DFT results

Al2 Bi1 P1 (I-42d) was studied in DFT-r2SCAN, where its volume equals 25.5 Å³/atom.

Within r2SCAN+rVV10, F2 Pt1 S6 (C2/m) is found to have a lowest optical phonon at the zone centre (negative if imaginary) of 61.79 cm⁻¹.

Within GW (G0W0@HSE06), In1 K2 O4 Sc1 (P2/m) (cell parameters taken from K2TlInO4) is found to have a theoretical band gap of 4.66 eV.

Within MS2, hcp Au (P63/mmc) is found to have a volume of 16.9 Å³/atom. As measured, it has a volume of 17.77 Å³/atom (diffraction).

Al1 O3 Sc1 (P21/m) was studied in DFT-PBEsol, where its mean electron effective mass equals 2.23 m_e.

Within r2SCAN0, B1 Mg3 N3 (P4/mmm) (-1.5% biaxial strain parallel to (001)) is found to have a theoretical band gap of 2.48 eV.

Mo3SSe3Te2 (P3m1) was studied in rVV10, where its theoretical band gap equals 0.00 eV.

Within DFT-HSE06, CaPtAl2 (R3m) is found to have a density of states within about 0.2 eV of the Fermi level of 0.347 states/eV per atom and a mean Fermi velocity of 8.095 10⁵ m/s.

Within DFT-r2SCAN, ordered Ta0.5Nb0.5Co3Al2 (I4/mmm) is found to have a density of states within about 0.4 eV of the Fermi level of 0.504 states/eV per atom.

Within DFT-r2SCAN, InGa2P2Sb (Imm2) (-0.75% uniaxial strain along [010]) is found to have a theoretical smallest direct gap of 0.513 eV.

Within WC, Fe6SiGe2 (P-62m) is found to have a density of states within about 0.2 eV of the Fermi level of 0.607 states/eV per atom, a spin polarisation near the Fermi level of -57.82 % and a largest spin moment on one atom of 2.269 μB.

Sn2S3Te (P-3m1) (+1% biaxial strain in the (0001) plane) was studied in BEEF-vdW, where its energy relative to the unstrained cell equals 1.808 meV/atom and its mean in-plane stress, positive in tension equals 1.024 GPa.

Within DFT-r2SCAN, Ag1 Ir1 W2 (Pmmm) is found to have a density of states within about 0.2 eV of the Fermi level of 0.517 states/eV per atom, a mean Fermi velocity of 4.803 10⁵ m/s, a Drude plasma energy (mean over directions) of 5.557 eV and a resistivity times mean free path, ρλ (mean over directions) of 10.50 10⁻¹⁶ Ω m².

Within optB88-vdW, Hf2 Se2 Ta1 Te6 Zr1 (P1) is found to have a volume of 29.6 Å³/atom.

Within revPBE0, CdB2SiO6 (R-3) is found to have a volume of 9.3 Å³/atom.

Within HSE12s, In1 Sn1 (P4/mmm) is found to have a theoretical band gap of 0.00 eV. Measurements on In1 Sn1 (phase not stated) find a band gap of 0 eV (a metal, no gap).